r²SCAN run on Ir3RuRh6Ni2Al12 (Fmm2) finished: formation energy = -1.02 eV/atom
RPBE run on WRuO4 (P-421m) (remark: doubtful: it includes the strain energy of another functional's geometry) finished: formation energy = -1.38 eV/atom
LDA run on SnGeSb4Te8 (Cm) finished: formation energy = -0.12 eV/atom
GGA-PBE run on ordered Sn0.5Ge0.5 (P63mc) (remark: doubtful: it includes the strain energy of another functional's geometry) finished: formation energy = 0.10 eV/atom
PBE+D3(BJ) run on HfSSe (P21/m) finished: formation energy = -1.51 eV/atom
MACE-MPA-0 (machine-learned potential) run on ordered W0.2Mo0.8 (C2/m) finished: formation energy = 0.00 eV/atom
PBE+D4+SOC run on Bi3SbTe6 (Cm) (remark: doubtful: it includes the strain energy of another functional's geometry) finished: formation energy = -0.17 eV/atom
GGA-PBEsol run on Pt2Al3 (P-3m1) (remark: doubtful: it includes the strain energy of another functional's geometry) finished: formation energy = -1.00 eV/atom [experiment: formation enthalpy -475 kJ/mol, or -0.9846 eV/atom (quoted from the de Boer and Pretorius compilations)]
LDA run on ordered Sn0.5Ge0.5S (Pmc21) finished: formation energy = -0.53 eV/atom
rev-vdW-DF2 run on Mo5Se7Te3 (Cm) (remark: doubtful: it includes the strain energy of another functional's geometry) finished: formation energy = -0.47 eV/atom
PW91 run on Mg3ZnO4 (Pm-3m) finished: formation energy = -2.41 eV/atom
PET-OMat-S (machine-learned potential) run on B5N3As2 (R3m) finished: formation energy = -0.08 eV/atom
rev-vdW-DF2 run on Ag2Cr3SeS5Te (P3) (remark: doubtful: it includes the strain energy of another functional's geometry) finished: formation energy = -0.49 eV/atom
r2SCAN+D3(BJ) run on ordered PtSe0.25S1.75 (P3m1) finished: formation energy = -0.50 eV/atom
LDA run on HfSnS2Se2 (Pm), sheet, 1 layer (remark: doubtful: it includes the strain energy of another functional's geometry) finished: formation energy = -0.86 eV/atom
r²SCAN run on HfZrSe2Te2 (P2/m), sheet, 1 layer (remark: doubtful: it includes the strain energy of another functional's geometry) finished: formation energy = -1.26 eV/atom
GGA-PBE run on TiNbSi4 (Amm2) (remark: doubtful: it includes the strain energy of another functional's geometry) finished: formation energy = -0.48 eV/atom
GGA-PBEsol run on Hf4Sn2SiGeO16 (P-4m2) finished: formation energy = -2.64 eV/atom
SevenNet-l3i5 (machine-learned potential) run on HfTi2N3 (P-3m1) finished: formation energy = -1.76 eV/atom
GGA-PBEsol run on BaPd2SbBi (Pmm2) (remark: doubtful: it includes the strain energy of another functional's geometry) finished: formation energy = -0.72 eV/atom
rev-vdW-DF2 run on boron arsenide (BAs) (P63/mmc), sheet, 1 layer finished: formation energy = 0.51 eV/atom
r²SCAN run on Hf8C5 (R-3m) finished: formation energy = -0.94 eV/atom
SevenNet-l3i5 (machine-learned potential) run on FeCu3 (P4/mmm) finished: formation energy = 0.07 eV/atom
PBE+D3(BJ) run on Cu2InGaO4 (P-3m1) finished: formation energy = -1.18 eV/atom
GGA-PBEsol run on lithium selenate (Li2SeO4) (Cmcm) finished: formation energy = -1.48 eV/atom [experiment: Li2SeO4 (R-3): formation enthalpy -1.6697 eV/atom (single crystal, 298.15 K, solution calorimetry)]
r²SCAN run on Y3LuO3S3 (Pm) (remark: doubtful: it includes the strain energy of another functional's geometry) finished: formation energy = -3.09 eV/atom
LAK run on sodium bismuth sulfide (NaBiS2) (R-3m) (remark: doubtful: it includes the strain energy of another functional's geometry) finished: formation energy = -0.87 eV/atom
GGA-PBEsol run on LiOsO3 (R-3c) finished: formation energy = -1.41 eV/atom
r2SCAN+D3(BJ) run on bismuth tellurochloride (BiTeCl) (P63mc) finished: formation energy = -0.70 eV/atom [experiment: formation enthalpy -165.2 kJ/mol (298 K, from decomposition vapour pressure data)]
PW91 run on L10 NiFe (P4/mmm) (remark: doubtful: it includes the strain energy of another functional's geometry) finished: formation energy = -0.07 eV/atom
r²SCAN run on TiSnS4 (C2/m) (remark: doubtful: it includes the strain energy of another functional's geometry) finished: formation energy = -0.94 eV/atom
PET-MAD-S 1.6 (machine-learned potential) run on Zn4SeS2Te (Amm2) finished: formation energy = -0.83 eV/atom